Computed values

formula & symmetry & system & method & remark & result & observed \\
\hline
Ti6P2O & C2/m, no. 12 & - & DFT (PBEsol) & - & atomic volume 13.4 A^3/atom & - \\
LiUO3 & R3c & (11-20) surface, 10.8 Å film & DFT (r2SCAN) & - & conduction band minimum below the vacuum level 3.35 eV & - \\
Mn5FePt2Ni8 & P-1 & - & DFT (PBEsol) & - & theoretical density 10.56 g/cm³; average nearest-neighbour interatomic distance 2.479 angstrom; a-axis length 4.375 angstrom; b-axis lattice constant 6.742 angstrom; lattice parameter c 6.758 angstrom; average distance from Fe to its 12 nearest neighbors 2.520 angstrom & - \\
AuRu2Nb2 & P4/mbm, no. 127 & - & hybrid DFT (HSE06) & - & density of electronic states g(E) within roughly 0.4 eV on either side of the Fermi level 0.440 states/eV per atom & - \\
Ca2ScCu9 & C2/m & - & MACE-MPA-0 (machine-learned potential) & without LO-TO splitting & ω_max(Γ) 245 1/cm & - \\
Cr3Ru & P4/mmm & (110) surface, 6.0 Å film & DFT (r2SCAN) & doubtful & density of electronic states g(E) within roughly 0.2 eV on either side of the Fermi level 0.908 states/eV per atom; spin polarization near the Fermi level 37.81 %; largest local magnetic moment (spin contribution) 3.355 μ_B & - \\
ordered Ga0.5In0.5As & Pmc2_1, no. 26 & (110) surface plane, 7.2 Å film & hybrid DFT (HSE06) & - & conduction band minimum below the vacuum level 3.74 eV & - \\
Au6In2Sn & C2/m & (100) surface, 4.3 Å film & hybrid DFT (HSE06) & - & calculated energy gap 0.00 eV & - \\
Pd3Sr2AsP2 & Immm, no. 71 & neutral Sr_Pd defect (site 1 of 4), 32-atom cell, from the pure elements & BEEF-vdW & doubtful: it includes the strain energy of another functional's geometry & E_f 1.32 eV & - \\
PdAuSnSb & - & (11-20) film, about 8 Å thick, with In for the outermost Sn & DFT (r2SCAN) & - & work function 4.51 eV & - \\
InPdTi6 & Pm-3, no. 200 & neutral v_Pd defect, 32-atom cell, from the pure elements & r2SCAN+SOC & - & E_f 4.37 eV & - \\
HfGe2Si3N8 & R-3m & neutral N interstitial, 28-atom cell & revTPSS & - & net spin magnetisation per cell 1 μ_B; largest local magnetic moment (spin contribution) 0.363 μ_B & - \\
TiTaZnC & - & (11-20) film, about 9 Å thick (on the ordered crystal's own axes), with Zr for the outermost Ti & DFT (PBEsol) & - & average nearest-neighbour interatomic distance 2.184 angstrom; thickness between the outermost atoms 7.982 angstrom; first-neighbor distance from a substitutional site to the film's host atoms 2.130 angstrom & - \\
Te & P2_12_12_1, no. 19 & (010) surface plane, 4.2 Å film & DFT (r2SCAN) & - & ionization energy 5.14 eV & Te (P3121): ionisation energy 4.9 eV (photoemission threshold) \\
CoMn3 & Fm-3m, no. 225 & (110) surface plane, 4.0 Å film & r2SCAN+rVV10 & doubtful: it includes the strain energy of another functional's geometry & specific surface energy 1.83 J/m2 & - \\
LuPO4 & P4/nbm, no. 125 & - & WC & - & atomic volume 10.3 A^3/atom & LuPO4 (I41/amd): volume 11.45 Å³/atom (diffraction) \\
Ti2Ta2Ru3Cu & R3m & - & DFT (r2SCAN) & - & density of electronic states g(E) within roughly 0.4 eV on either side of the Fermi level 0.635 states/eV per atom & - \\
CdSr2TeO6 & C2/m, no. 12 & (010) surface plane, 8.6 Å film & HSEsol & - & calculated energy gap 2.79 eV & bulk CdSr2TeO6 (P21/c): band gap 3.8 eV (powder, diffuse reflectance) \\
MgInVCl6 & P312 & (11-20) surface, 6.3 Å film & DFT (r2SCAN) & - & conduction band minimum below the vacuum level 5.17 eV & - \\
Sc2Co4MgZn & Amm2 & - & optB88-vdW & doubtful: it includes the strain energy of another functional's geometry & heat of formation -0.20 eV/atom & - \\
GaAlSeSTe & Cc, no. 9 & - & DFT (PBEsol) & - & optical reflectance for 589 nm light 27.98 %; refractive index at 589 nm 3.242; optical constant k at λ = 589 nm 0.115; refractive index at 193 nm 1.859; optical constant k at λ = 193 nm 2.104 & - \\
UGa3 & Pm-3m & Pb substituting for Ga, 1 in 24 & HSE12s & - & density of electronic states g(E) within roughly 0.4 eV on either side of the Fermi level 0.314 states/eV per atom; net spin magnetisation per cell 0.000 μ_B; largest local magnetic moment (spin contribution) 2.332 μ_B & - \\
ZnSiO3 & R3m, no. 160 & (11-20) surface plane, 6.3 Å film & optPBE-vdW & - & ionization energy 6.56 eV & - \\
Al16Co7Ti6 & Fm-3m, no. 225 & Ir_Co defect (site 1 of 2), 1 in 7 & DFT (PBEsol) & - & a-axis length 11.73 angstrom; avg. dopant–NN distance (8 neighbors) 2.478 angstrom; change in average atomic volume 1.860 % & - \\
Ni2KSb2P2 & Immm, no. 71 & Al_Ni defect, 25% Al & DFT (r2SCAN) & - & a-axis length 6.300 angstrom; b-axis lattice constant 7.153 angstrom; lattice parameter c 7.223 angstrom; avg. dopant–NN distance (2 neighbors) 2.346 angstrom; change in average atomic volume 4.174 % & - \\
ordered Sn0.25Si0.75O2 & P3m1, no. 156 & - & MS2 & doubtful: the cell and its end members may not have kept one structure & formation energy referenced to the P63/mmc phases of SiO2 and SnO2 65.51 meV atom⁻¹ & - \\
Pt2B & P6_3/mmc, no. 194 & Ga_Pt defect, 1 in 16 & HSE12s+SOC & - & density of electronic states g(E) within roughly 0.4 eV on either side of the Fermi level 0.313 states/eV per atom & - \\
Ga2Cu5In & I4/mmm, no. 139 & - & DFT (r2SCAN) & doubtful: the cell and its end members may not have kept one structure & formation energy referenced to the Pm-3m phases of In3Ga and Cu3Ga 96.72 meV atom⁻¹ & - \\
FrAt & Pm-3m & (110) surface, 13.2 Å film & PET-MAD-S 1.6 (machine-learned potential) & - & specific surface energy 0.16 J/m2 & - \\
MoNb2Zr3N6 & P-6m2, no. 187 & neutral v_Mo defect, 48-atom cell & DFT (PBEsol) & - & density of electronic states g(E) within roughly 0.4 eV on either side of the Fermi level 0.408 states/eV per atom & - \\
Bi2Sb4SeTe8 & Cm & - & PET-OMat-S+D3(BJ) (machine-learned potential) & - & B_0 33 GPa & - \\
Mo3Ti5C2N2 & C2, no. 5 & neutral v_Mo defect (next to 1 C and 2 N), 36-atom cell & DFT (r2SCAN) & - & density of electronic states g(E) within roughly 0.4 eV on either side of the Fermi level 0.570 states/eV per atom & - \\